DFT results

Formula & Space group & Case & observed & Theory & Shear modulus [GPa] & Young's modulus [GPa] \\
\hline
Li1 Nb2 S4 & P$\bar{3}$m1, #164 & - & - & DFT (r2SCAN) & 34 & 82 \\
HfCoSi & Pnma & - & - & DFT (r2SCAN) & 106 & 266 \\
ordered FeGe$_{0.5}$Si$_{0.5}$ & P4/mmm, #123 & - & - & DFT (PBEsol) & 85 & 228 \\
HfZr2Rh3 & Immm & - & - & r²SCAN+rVV10 & 64 & 173 \\
tantalum monoxide (TaO) & Pm$\bar{3}$m, #221 & - & - & DFT (r2SCAN) & 180 & 445 \\
Al1 Pt1 Ti1 & P6$_{3}$/mmc, #194 & - & - & DFT (r2SCAN) & 58 & 156 \\
Ge1 Li1 Te2 & P$\bar{1}$, #2 & - & - & r²SCAN+rVV10 & 14 & 34 \\
Fe6 Ge6 Sc1 & P6/mmm, #191 & - & - & DFT (r2SCAN) & 87 & 213 \\
Cr1 K1 Na2 O4 & I$\bar{4}$2m, #121 & - & - & r²SCAN+U & 20 & 52 \\
Ca1 Te8 Y6 & Fm$\bar{3}$m, #225 & - & - & r²SCAN+rVV10 & 33 & 84 \\
MgBe4Te5 & I-4m2 & - & - & r²SCAN+rVV10 & 31 & 79 \\
CuAlP2S6 & P21/c & - & - & r²SCAN+D4 & 22 & 55 \\
Br2 Gd2 N1 & P$\bar{3}$m1, #164 & - & - & r²SCAN+rVV10 & 22 & 57 \\
Pd5Se4 & P21/c & - & - & r²SCAN+rVV10 & 30 & 83 \\
Ca1 La1 Nb1 O6 Zn1 & Pc, #7 & no spin & - & DFT (r2SCAN) & 63.3 & 168 \\
Mn1 O4 Sn1 Zn1 & P4$_{1}$22, #91 & - & - & r²SCAN+U & 52 & 141 \\
Na2Hf3Te6 & C2/m & - & - & r²SCAN+rVV10 & 22 & 55 \\
ordered CaTe$_{0.75}$S$_{0.25}$ & P4/mmm, #123 & - & - & r²SCAN+rVV10 & 30 & 73 \\
L12 scandium trialuminide & - & - & shear modulus = 68 GPa, Young's modulus = 166 GPa (L1_2, 298 K) & DFT (r2SCAN) & 80 & 188 \\
Ba4 Mn3 O10 & Cmce, #64 & - & - & r²SCAN+U & 57 & 145 \\
Sc2Rh5ZnB2 & P4/mbm & - & - & DFT (r2SCAN) & 90 & 235 \\
Fe3 O8 Zr1 & Immm, #71 & - & - & DFT (r2SCAN) & 69 & 180 \\
N32 Nb1 Sr32 V7 & P1, #1 & - & - & DFT (r2SCAN) & 34 & 87 \\
Ga5 Pd1 Tm1 & P4/mmm, #123 & - & - & DFT (r2SCAN) & 40 & 105 \\